the rubidium magnesium antimonide RbMg$_{4}$Sb$_{3}$ in P4/mmm was studied in LC-ωPBE+SOC, where its volume equals 30.6 Å^3/atom.
Within GGA-PBEsol, SrCaAu2 in Amm2 is found to have a volume of 26.5 Å^3/atom.
Ta$_{2}$NbC$_{2}$Si in I4mm was studied in r2SCAN+SOC, where its volume equals 14.0 Å^3/atom.
Within LDA, the rubidium lutetium selenide RbLuSe$_{2}$ in R$\bar{3}$m is found to have a volume of 27.3 Å^3/atom. When it is measured, the volume is 29.06 Å³/atom (153 K, diffraction).
Within r2SCAN+SOC, intermetallic NbWMo in P3m1 is found to have a volume of 16.4 Å^3/atom.
the scandium indium aluminum nitride Sc$_{2}$InAlN$_{4}$ in C2/m was studied in GGA-PBEsol, where its volume equals 10.8 Å^3/atom.
Within GGA-PBEsol, wurtzite aluminium arsenide (P = 4 GPa) is found to have a volume of 21.8 Å^3/atom. As measured, AlAs (F-43m) at ambient pressure has a volume of 22.67 Å³/atom (diffraction).
Within OFR2, intermetallic Mg$_{2}$Rh in C2/m is found to have a volume of 16.6 Å^3/atom.
Within SOGGA11, intermetallic Nb$_{4}$Rh in I4/m is found to have a volume of 16.9 Å^3/atom.
Within r2SCAN+D3(BJ), HfTeSe in C2/m (P = 6 GPa) is found to have a volume of 24.6 Å^3/atom.
the sodium gallium sulfide NaGaS$_{2}$ in I4/mcm was studied in MS1, where its volume equals 22.2 Å^3/atom.
Within MACE-MPA-0 (machine-learned potential), antiperovskite tetramanganese nitride in Pm$\bar{3}$m (P = 3 GPa) is found to have a volume of 10.3 Å^3/atom. In experiments on Mn4N (Pm-3m) at ambient pressure, the volume is 11.57 Å³/atom (diffraction).
the potassium sodium titanium fluoride KNaTiF$_{6}$ in P312 was studied in r2SCAN+SOC, where its volume equals 16.4 Å^3/atom.
Within PET-OMAD-S (machine-learned potential), the yttrium titanium boride YTi$_{3}$B$_{8}$ in P6/mmm is found to have a volume of 9.3 Å^3/atom.
Within r²SCAN, Al$_{4}$GeAs$_{2}$Se in I$\bar{4}$2m (remark: doubtful: two programs disagree under PBEsol) is found to have a volume of 23.3 Å^3/atom.
Within GGA-PBEsol, Ca2SeTe in P-6m2 is found to have a volume of 34.9 Å^3/atom.
Rb2Zn2OSe2 in C2/m (-1% uniaxial strain along [100]) was studied in r²SCAN, where its volume equals 23.9 Å^3/atom.
Within MS-B86bl, intermetallic CrAu$_{2}$ in Fmmm is found to have a volume of 16.3 Å^3/atom.
Within LDA, AuAg4 in I4/m is found to have a volume of 16.2 Å^3/atom.
the tungsten iron silicide WFe$_{3}$Si$_{2}$ in P4/mmm was studied in GGA-PBEsol, where its volume equals 11.0 Å^3/atom.
the tin lead scandium iodide SnPbScI$_{7}$ in Cm was studied in rev-vdW-DF2, where its volume equals 39.7 Å^3/atom.
ordered CdS$_{0.75}$Te$_{0.25}$ in R3m was studied in PET-OMAD-S (machine-learned potential), where its volume equals 26.9 Å^3/atom.
ordered Mg$_{0.2}$Cd$_{0.8}$Se in I$\bar{4}$m2 was studied in optB86b-vdW, where its volume equals 28.5 Å^3/atom.
the titanium molybdenum ruthenium nitride Ti$_{2}$MoRuN$_{2}$ in Imm2 was studied in GGA-PBEsol (remark: doubtful: it relaxed to a cell whose proportions differ from the given one's by over 8%), where its volume equals 11.6 Å^3/atom.